At the r2SCAN level, orthorhombic K2Zr11NbTe8 (Amm2) shows a density of 6.33 g/cc, a ΔE vs. competing phases of 41 meV atom⁻¹, an atomization energy per atom of 4.86 eV per atom and a N(EF) of 0.54 per eV per atom. At the r2SCAN level, the (1 0 3) facet of orthorhombic HfMoGe (Pnma) shows an electron work function of 4.34 eV. At the r2SCAN level, B2 NiGa shows a heat of formation of -0.36 eV per atom. When NiGa (Pm-3m) is measured, the formation enthalpy is -91 kJ/mol, or -0.47 eV/atom (B2). According to r2SCAN, tetragonal Y2O2(SO4) (I-42m) has a heat of formation of -2.89 eV per atom. At the VASP (PBEsol) level, lithium-doped ZnO with a dopant concentration of 10^18 cm⁻³, grown at 700 °C with anion share 0.8 and a hydrogen partial pressure of 10^0 bar (remark: hydrogen from H2 or its compound with the anion, whichever gives it the lower chemical potential) shows an acceptor depth of 0.234 eV. According to r2SCAN, brannerite-type ZnV2O6 (C2/m) has a density of 4.36 g/cc, a ΔE vs. competing phases of 4 meV atom⁻¹ and an atomization energy per atom of 5.43 eV per atom. In experiments on ZnV2O6 (C2), the density is 4350 kg/m³. According to VASP (PBEsol with hybrid band edges), MoS2 with 30% WS2, doped with 10^20.7 cm⁻³ Nb, grown at 1100 °C with anion share 0.75 and 10^−4 bar of hydrogen, annealed at 675 °C (remark: hydrogen from H2 or its compound with the anion, whichever gives it the lower chemical potential; an upper limit) has a decimal logarithm of the compensation charge density in cm⁻³ of 12. According to r²SCAN+rVV10, the (0 1 0) facet of orthorhombic SrTiO3 (Cmcm) has an ionisation energy of 3.61 eV. Experimentally, SrTiO3 (cubic perovskite, Pm-3m) has an ionisation energy of 7.5 eV ((001) face, photoelectron spectroscopy).